Within LDA, W₃TiCN₃ (#99) (on the lattice of Hf3TiCN3) is found to have an electronic density of states near the Fermi level (within about 0.2 eV) of 0.522 states/eV per atom. Within r²SCAN, wurtzite AlAs (-3.6% uniaxial strain along [0001]) is found to have a strain energy per atom of 14.21 meV per atom and a uniaxial stress (tension positive) of -5.507 GPa. Within r²SCAN, Al₂B₂N₂SbAs (#8) is found to have a crystallographic density D_x of 4.653 g/cc, a mean nearest-neighbour distance of 1.824 Å, a lattice constant a of 12.56 Å, a b of 3.326 Å, a unit-cell parameter c of 5.765 Å and an angle β between the conventional lattice vectors a and c of 117.2 degrees. BaNiSn₂ intermetallic (#166) was studied in MACE-MPA-0 (machine-learned potential) (remark: without LO-TO splitting), where its highest phonon wavenumber at q = 0 (without LO–TO splitting) equals 140 cm^-1. Mo (-0.8% biaxial strain in the (111) plane) was studied in LDA, where its cell volume per atom equals 15.0 Å³ per atom. Measurements on unstrained Mo (Im-3m) find a volume of 15.57 Å³/atom (diffraction). Within GGA-PBEsol, In₂O₃ (indium oxide) (#194) (at 2 GPa) (remark: without LO-TO splitting) is found to have a highest phonon wavenumber at q = 0 (without LO–TO splitting) of 611 cm^-1. In the lab, In2O3 (Ia-3) shows a highest zone-centre phonon of 636 cm⁻¹ (at 10 K, by Raman spectroscopy, on a single crystal). Pd₂AgSn intermetallic (#225) was studied in MACE-MPA-0 (machine-learned potential), where its incompressibility equals 108 GPa. Within GGA-PBEsol, ZrRhPdAu intermetallic (#47) (-1.6% uniaxial strain along [010]) is found to have a cell volume per atom of 15.9 Å³ per atom. AuCu₅ intermetallic (#189) (on the lattice of AuZn5) was studied in HISS+SOC, where its electronic density of states near the Fermi level (within about 0.2 eV) equals 0.242 states/eV per atom. Within GGA-PBEsol, BaS2 (I4/mmm) (remark: doubtful) is found to have a static relative permittivity of 15.0. LiGaSnS₄ (lithium gallium tin sulfide) (#82) was studied in PET-OMAD-S (machine-learned potential), where its cell volume per atom equals 22.7 Å³ per atom. VPd₂Ag intermetallic (#123) was studied in LDA (remark: without LO-TO splitting), where its highest phonon wavenumber at q = 0 (without LO–TO splitting) equals 284 cm^-1. Within EV93, Sr2AuN (R-3m) (remark: doubtful) is found to have an orientationally averaged effective hole mass (harmonic average) of 1.759 m₀. L12 Ni3Sn (Pm-3m) (+3% biaxial strain in the (001) plane, other dimensions held) was studied in revTPSS, where its electronic density of states near the Fermi level (within about 0.2 eV) equals 0.710 states/eV per atom, its mean Fermi velocity ⟨v_F⟩ equals 1.453 10⁵ m/s, its strain energy per atom equals 27.30 meV per atom and its average in-plane normal stress (+ tensile, − compressive) equals 11.14 GPa. Within SevenNet-0 (machine-learned potential), Zr₄O₂SbS (#187) (remark: without LO-TO splitting) is found to have a highest phonon wavenumber at q = 0 (without LO–TO splitting) of 336 cm^-1. Within GGA-PBEsol, BSi₂P (#122) (at 2 GPa) is found to have a frequency of the lowest Γ-point optical mode (negative values denote imaginary frequencies) of 192.5 cm^-1. Within r²SCAN, ilmenite-type ZnGeO3 (R-3) is found to have a frequency of the lowest Γ-point optical mode (negative values denote imaginary frequencies) of 132.4 cm^-1, a one-third of the trace of the high-frequency dielectric tensor of 4.009 and an orientationally averaged refractive index in the long-wavelength limit of 2.002. ZrTiPdIn intermetallic (#99) was studied in HSEsol (remark: doubtful), where its mean Fermi velocity ⟨v_F⟩ equals 3.674 10⁵ m/s. TiAl2Si (I4/mmm) was studied in HISS+SOC (remark: without LO-TO splitting), where its highest phonon wavenumber at q = 0 (without LO–TO splitting) equals 405 cm^-1. Within HSE, ordered Si₀.₅Ge₀.₃Sn₀.₂ (#160) (at 4 GPa) (remark: doubtful) is found to have a calculated E_gap of 0.21 eV. full-Heusler NbNi₂Sn was studied in GGA-PBEsol, where its ΔE_f equals -0.24 eV atom⁻¹. SrTaO₃ (strontium tantalum oxide) (#127) was studied in MACE-MPA-0 (machine-learned potential), where its ΔE_f equals -3.02 eV atom⁻¹. Within GGA-PBEsol, MgZnGa intermetallic (#216) is found to have an electronic density of states near the Fermi level (within about 0.2 eV) of 0.325 states/eV per atom, a mean Fermi velocity ⟨v_F⟩ of 10.35 10⁵ m/s, a Hill shear modulus of 27.15 GPa, an E_Hill of 70.26 GPa, a C11 of 86.08 GPa and a C12 of 42.23 GPa. Within PET-OMat-S (machine-learned potential), Cs₂CaS₂ (cesium calcium sulfide) (#72) is found to have a cell volume per atom of 38.9 Å³ per atom. NaLiIn2Te4 (I-4) was studied in HSE (remark: without LO-TO splitting), where its highest phonon wavenumber at q = 0 (without LO–TO splitting) equals 261 cm^-1. Within LAK, Ca₂SrBr₆ (calcium strontium bromide) (#189) (remark: doubtful: it includes the strain energy of another functional's geometry) is found to have a ΔE_f of -2.39 eV atom⁻¹. Within PET-OMat-S (machine-learned potential), Nb₂MoZn intermetallic (#123) (-2.25% uniaxial strain along [110]) (remark: without LO-TO splitting) is found to have a highest phonon wavenumber at q = 0 (without LO–TO splitting) of 239 cm^-1. In2BBi3 (Cm) was studied in PET-OMAD-S (machine-learned potential), where its cell volume per atom equals 25.4 Å³ per atom. Mo₂PtAu intermetallic (#65) was studied in HISS, where its calculated E_gap equals 0.00 eV. Within LAK, Pd (-1.6% biaxial strain in the (110) plane) is found to have a cell volume per atom of 16.2 Å³ per atom. Experimentally, unstrained Pd (Fm-3m) has a volume of 14.71 Å³/atom (diffraction). Within GGA-PBEsol, ScPt₂Si₂ (scandium platinum silicide) (#139) (on the lattice of ScNi2Si2) (remark: without LO-TO splitting) is found to have a highest phonon wavenumber at q = 0 (without LO–TO splitting) of 764 cm^-1. Within BEEF-vdW, BaNi₃Ga₂ intermetallic (#191) is found to have a cell volume per atom of 17.3 Å³ per atom.